Simulation summary

1. V5Al [C2/m]: r2SCAN bulk modulus B 174 GPa
2. chalcopyrite zinc germanium arsenide, under 0.5 GPa pressure: PBEsol c$_{33}$ 106.7 GPa, c$_{44}$ 52.52 GPa, Poisson's ratio ν$_{H}$ in the Hill approximation 0.261, v$_{L}$ (polycrystal) 4.814 km/s, polycrystalline transverse sound velocity 2.738 km/s, Θ$_{D}$ (elastic) 322.1 K [experiment: ZnGeAs2 (I-42d) at ambient pressure: transverse speed of sound 2.73 km/s, Debye temperature 263 K (from elastic constants)]
3. Y$_{2}$VNiO$_{6}$ [#148]: PBEsol (remark: doubtful) net magnetization 0.1 Bohr magnetons per atom
4. ordered AgGe$_{0.5}$Si$_{0.5}$Te$_{2}$ [#40]: r2SCAN enthalpy of formation 0.0 eV/atom
5. CH$_{3}$SiNO [#62], +1% isotropic strain within the (001) plane: HSE06+D3 lattice constant a 8.017 angstrom, cell parameter along the b axis 6.646 angstrom, lattice parameter c 6.967 angstrom, density 1.308 g cm⁻³, average nearest-neighbor distance ⟨d$_{NN}$⟩ 1.348 angstrom, distance from nitrogen to the closest atom in its first coordination shell 1.192 angstrom [experiment: CH3SiNO (Pnma): a = 7.96, b = 6.52, c = 7.1 Å (single crystal, 138 K, single-crystal X-ray diffraction, on the paper's own axes)]
6. LaScPd2InGa [Cm]: PBEsol energy relative to the ordered P2/m structure 7.475 meV/atom
7. LaLuO3 [P3m1], +1.6% biaxial strain in the (11-20) plane, other dimensions held: PBEsol (remark: doubtful) hole effective mass (harmonic mean over directions) 1.159 m0
8. ZrTi$_{6}$C$_{2}$N$_{5}$ [#8], -1% strain applied along the [010] axis: GFN1-xTB (tight binding) mean atomic volume 9 Å³ per atom
9. MgLuCu$_{2}$ [#38]: r2SCAN mean atomic volume 18 Å³ per atom
10. C3H5AuClN [P21/m]: HSE06+D3(BJ) computed bandgap energy 4.7 eV
11. CsCNS [#57]: r2SCAN mean atomic volume 27 Å³ per atom [experiment: CsCNS (Pnma): volume 26.31 Å³/atom (diffraction)]
12. IrPd [#141]: r2SCAN-L DOS within ~0.2 eV of E$_{F}$ 1.199 states/eV per atom, avg. Fermi velocity v$_{F}$ 3.711 10⁵ m/s
13. Cs2CrBr6 [Fm-3m], +1% uniaxial strain along [110]: PBEsol computed bandgap energy 0.0 eV
14. BaV$_{3}$O$_{8}$ [#12]: SevenNet-0 (machine-learned potential) bulk modulus B 43 GPa
15. Pb4S3Te [C2/m], +1.5% uniaxial strain along [100]: PBEsol mean atomic volume 28 Å³ per atom
16. Li2GeTe3 [P1]: MACE-MPA-0 (machine-learned potential) mean atomic volume 29 Å³ per atom
17. ZrMn$_{6}$GaSi$_{5}$ [#187]: HSE06 (remark: doubtful) enthalpy of formation -0.1 eV/atom
18. CrPd2Ag [P4/mmm]: PBEsol Poisson's ratio ν$_{H}$ in the Hill approximation 0.307, v$_{L}$ (polycrystal) 4.948 km/s, polycrystalline transverse sound velocity 2.610 km/s, Θ$_{D}$ (elastic) 354.0 K
19. Nb$_{2}$WAl [#123]: PET-MAD-S 1.6 (machine-learned potential) mean atomic volume 17 Å³ per atom
20. Fe4CoIn2 [R-3m]: PBEsol enthalpy of formation 0.1 eV/atom
21. FeB-type zirconium monogermanide, -1.5% isotropic strain within the (001) plane: CHGNet 0.3.0 (machine-learned potential) E(ε) − E(0) 3.741 meV/atom, mean in-plane stress σ$_{∥}$ (positive = tensile) -2.302 GPa
22. BaCF [#12], strained +3% in shear between [100] and [010]: r2SCANh computed bandgap energy 4.3 eV
23. Ti$_{5}$MnRh$_{4}$ [#123]: HSE06 mean atomic volume 14 Å³ per atom
24. InGa4P2As3 [Imm2]: GLLB-SC electron effective mass 0.07 m0
25. Ce2Ir3PdSi4 [P-4m2], at 5 GPa: HSE12 net magnetization 0.2 Bohr magnetons per atom
26. ordered PdTe$_{0.5}$Se$_{1.5}$ [#7], (010) in-plane biaxial strain of +1.5%, no out-of-plane cell relaxation: vdW-DF2 DOS within ~0.4 eV of E$_{F}$ 0.580 states/eV per atom
27. Sb$_{8}$S$_{9}$ [#166], -0.8% strain applied along the [1$\bar{1}$00] axis: rev-vdW-DF2 E(ε) − E(0) 0.340 meV/atom, stress along the uniaxial loading direction (positive for tension) -0.529 GPa
28. V$_{5}$Tl [#65]: PET-MAD-S 1.6 (machine-learned potential) lowest zone-centre optic mode frequency (negative when imaginary) 87.16 cm⁻¹
29. HfNbCS [#156]: PBEsol DOS within ~0.4 eV of E$_{F}$ 0.341 states/eV per atom, energy relative to the ordered P$\bar{6}$m2 structure 4.427 meV/atom
30. bilayer nickelate La326: PBEsol+DMFT largest lasting magnetic moment of any d shell in the paramagnetic regime 1.415 Bohr magnetons, highest instantaneous on-site magnetic moment of the d electrons 1.617 Bohr magnetons
31. TaAsSe [#129]: MACE-MPA-0 (machine-learned potential) (remark: doubtful: the cell is unstable against strain in DFT) c$_{11}$ 103.3 GPa, c$_{12}$ 138.4 GPa, c$_{13}$ 103.2 GPa, c$_{33}$ 172.8 GPa, c$_{44}$ 53.95 GPa
32. Rh2 Si2 U1 [No. 139]: HSE06 DOS within ~0.4 eV of E$_{F}$ 0.323 states/eV per atom, highest spin moment of any atom 2.273 Bohr magnetons [experiment: ordered moment 2 μB (ThCr2Si2 type, for U)]